At the HSE level, BaSrTi$_{2}$Sn$_{4}$O$_{12}$ (space group I4mm, tetragonal) (+2% biaxial strain in the (001) plane, other dimensions held) shows a calculated E$_{gap}$ of 2.5 eV. At the r²SCAN+D3(BJ) level, 4Hb-TaS2 (space group P63/mmc) (+3% uniaxial strain along [1-100], other dimensions held) shows a calculated E$_{gap}$ of 0.0 eV. According to DD-RSH-CAM+SOC, C$_{28}$H$_{32}$CdO$_{9}$ (space group C2, monoclinic) has a calculated E$_{gap}$ of 5.4 eV. According to PBEsol+SOC, YIrAl (space group P$\bar{6}$2m, hexagonal) has a calculated E$_{gap}$ of 0.0 eV. At the optB86b-vdW level, C$_{4}$H$_{3}$BrN$_{2}$ (space group P2$_{1}$/c, monoclinic) (at 1 GPa) shows a calculated E$_{gap}$ of 2.9 eV. According to r²SCAN, TiRu$_{3}$ (space group Imm2, orthorhombic) has a calculated E$_{gap}$ of 0.0 eV. According to GGA-PBEsol, A15 trivanadium silicide (space group Pm$\bar{3}$n, cubic) (+2.25% shear strain between [110] and [001]) has a calculated E$_{gap}$ of 0.0 eV. As measured, unstrained V3Si (Pm-3n) has a band gap of 0 eV (a metal, no gap). At the HSE level, YFeIrSi$_{2}$ (space group I$\bar{4}$m2, tetragonal) (-2% biaxial strain in the (001) plane) shows a calculated E$_{gap}$ of 0.0 eV. At the rSCAN level, MgHg$_{3}$Se$_{2}$Te$_{2}$ (space group P3m1, trigonal) shows a calculated E$_{gap}$ of 0.0 eV. According to GGA-PBEsol, GaAl$_{2}$C (space group P6$_{3}$/mmc, hexagonal) has a calculated E$_{gap}$ of 0.0 eV. According to HSEsol, BaEuAg2Cu2Ge4 (space group C222) has a calculated E$_{gap}$ of 0.0 eV. At the r²SCANh level, NS$_{2}$ (space group P4$_{2}$nm, tetragonal) (at 2 GPa) shows a calculated E$_{gap}$ of 1.9 eV. At the HSE level, CaPbSn$_{2}$O$_{6}$ (space group Fm$\bar{3}$m, cubic) shows a calculated E$_{gap}$ of 3.3 eV. According to rVV10, NbAlMo$_{6}$ (space group P4/mmm, tetragonal) (+4.5% biaxial strain in the (001) plane, other dimensions held) has a calculated E$_{gap}$ of 0.0 eV. At the HSE level, YRu$_{3}$AlSn (space group P6$_{3}$/mmc, hexagonal) (+2.4% biaxial strain in the (0001) plane) shows a calculated E$_{gap}$ of 0.0 eV. According to PBEsol+DMFT, Nb$_{6}$CuAsP (space group P$\bar{6}$, hexagonal) (+1.2% biaxial strain in the (0001) plane) has a calculated E$_{gap}$ of 0.0 eV.